palmierite-type Ba3V2O8 was studied in GW (G₀W₀@r2SCAN), where its calculated Eg equals 6.27 eV. Measurements on it find a band gap of 3.8 eV (powder, diffuse reflectance).